Computed values

LDA predicts that δ-Pd2Al3 (at 1.5 GPa) has an electronic DOS in a window of about ±0.2 eV centered on the Fermi energy of 0.225 states/eV per atom.
MS-PBEl gives HfSe (No. 187) an electronic DOS in a window of about ±0.2 eV centered on the Fermi energy of 0.070 states/eV per atom.
PET-OMat-S (machine-learned potential) gives MoFeCoSi (No. 216) a min. optical phonon freq. at Γ (imag. as negative) of 178.8 1/cm.
r²SCAN predicts that Sr4SnTe5 (No. 139) has a lattice constant a of 4.697 angstrom, a cell parameter along the c axis of 33.32 angstrom, a ρ of 5.002 g/cm^3 and a mean nearest-neighbour (NN) spacing of 3.295 angstrom.
SevenNet-l3i5 (machine-learned potential) predicts that ScCoC2 (No. 38) has an enthalpy of formation of -0.39 eV atom⁻¹.
HSE03 predicts that SrCa2Zr3N6 (No. 12) has a speed of sound (longitudinal, polycrystalline) of 7.994 km/s, a S-wave velocity of the polycrystalline material of 4.873 km/s and a Debye temperature derived from elastic moduli of 670.5 K.
EAM (force field) gives ordered W0.5Mo1.5Ta (No. 35) a modulus of rigidity (Hill average) of 104.4 GPa, a Hill-averaged Young's modulus of 274.3 GPa, a Poisson's ratio (Hill) of 0.313, a speed of sound (longitudinal, polycrystalline) of 5.224 km/s, a S-wave velocity of the polycrystalline material of 2.723 km/s and a Debye temperature derived from elastic moduli of 357.2 K.
PET-OMat-S (machine-learned potential) gives CaTaN2 (No. 166) a modulus of rigidity (Hill average) of 137.3 GPa, a Hill-averaged Young's modulus of 331.4 GPa, a C11 of 383.1 GPa, a C12 of 94.32 GPa, a C13 of 99.97 GPa and a C33 of 344.2 GPa.
PET-MAD-S 1.6 (machine-learned potential) gives Li4RaSb2 (No. 166) (+1% biaxial strain in the (0001) plane) (remark: without LO-TO splitting) a highest phonon wavenumber at q = 0 (without LO–TO splitting) of 346 1/cm.
GW (G0W0 from PBEsol) predicts that NiLi (No. 221) has an electronic DOS in a window of about ±0.2 eV centered on the Fermi energy of 1.337 states/eV per atom and an average Fermi velocity of 2.861 10⁵ m/s.
r²SCAN gives SrMg2Pd (No. 160) a (ρλ)_ab of 11.83 10⁻¹⁶ Ω m² and a c-axis resistivity–mean free path product of 18.06 10⁻¹⁶ Ω m².
PBEsol+DMFT predicts that TiAu4 (No. 87) has a computed energy band gap of 0.00 eV.
HSE gives NbPt3S8 (No. 164) a computed energy band gap of 0.00 eV.
EAM (force field) gives CoNiAl5 (No. 8) a B_0 of 87 GPa.
HSE predicts that CsSnGaF6 (No. 1) (-3.6% uniaxial strain along [001], other dimensions held) (remark: doubtful: this method may have relaxed the cell to another structure than the given one) has a computed energy band gap of 5.61 eV.
GGA-PBEsol predicts that Sn4S5 (No. 87) (+2.4% biaxial strain in the (110) plane) has an average volume per atom of 24.5 Å³/atom.
Stillinger-Weber (force field) gives ordered Zn0.5Cd0.25Hg0.25S0.75Se0.25 (No. 38) (+2.25% biaxial strain in the (100) plane) (remark: without LO-TO splitting) a highest phonon wavenumber at q = 0 (without LO–TO splitting) of 423 1/cm.
vdW-DF-cx gives SrCr2C2 (No. 139) (+0.5% biaxial strain in the (001) plane) a net magnetization of 0.04 μB/atom.
r²SCAN gives ordered Ba0.5Sr1.5Zn (No. 99) (+1% uniaxial strain along [001]) a min. optical phonon freq. at Γ (imag. as negative) of 28.95 1/cm.
r²SCAN predicts that ordered AgBr0.75I0.25 (No. 121) has a reciprocal of the direction-averaged inverse hole effective mass of 0.600 m0.
LDA predicts that KAlO2 (No. 194) has an average volume per atom of 10.7 Å³/atom. Experimentally, KAlO2 (Pbca) has a volume of 14.35 Å³/atom (300 K, diffraction).
OFR2 gives LaNb2Al4 (No. 139) a computed energy band gap of 0.00 eV.
MVS predicts that LiBa2CuAs2 (P-6m2) has a computed energy band gap of 0.86 eV.
GGA-PBEsol gives CuAu2AsSe4 (No. 121) (remark: doubtful: the cell and its end members may not have kept one structure) a Cu3AsSe4–Au3AsSe4 mixing energy (I-42m endmembers as reference) of 14.27 meV per atom.